## 4H-Ge in P63/mmc
GFN1-xTB (tight binding) results
volume: 24 Å³/atom
experiment: Ge (Fd-3m): volume 22.63 Å³/atom (298 K, diffraction)

## LiCH3S3 in Pna21
r²SCAN+D3(BJ) results
density: 1.362 g/cm³
mean distance to the nearest neighbour: 1.500 Å
lattice constant a: 11.96 Å
lattice constant b: 8.033 Å
lattice constant c: 5.998 Å
mean distance from the S site to its first shell of neighbours: 1.514 Å

## HfTiO4 in C2
B3LYP results
calculated band gap: 4.3 eV
experiment: HfTiO4 (orthorhombic, Pbcn): optical gap 3.42 eV (film, annealed, indirect allowed transition, XPS Hf:Ti 0.38:0.62, optical absorption)

## NbWV2O8 in Cmm2, (100) biaxial strain, ε = -2.4%
PBEsol results
longest distance from V to its first shell of neighbours: 2.014 Å
strain normal to the (100) plane: 1.125 %

## La2Ag2Zr3O10 in I4/mmm
LDA results
volume: 14 Å³/atom

## Ag3SnP7 in P21/m, +3% biaxial strain in the (001) plane
r2SCAN results
longest distance from Sn to its first shell of neighbours: 2.893 Å
strain normal to the (001) plane: -1.227 %

## HfVO4 in Pc, (001) biaxial strain, ε = -1%
r2SCAN results
volume: 10 Å³/atom

## Co in Fm-3m
RPBE results
density of states within about 0.2 eV of the Fermi level: 1.192 states/eV per atom
mean Fermi velocity: 3.683 10⁵ m/s
spin polarisation near the Fermi level: -74.38 %
largest spin moment on one atom: 1.694 μB
experiment: Co (cubic close-packed (fcc), nanocrystalline, Fm-3m): ordered moment 1.8 μB (film, 21.6 nm, for Co, 300 K, SQUID magnetometry)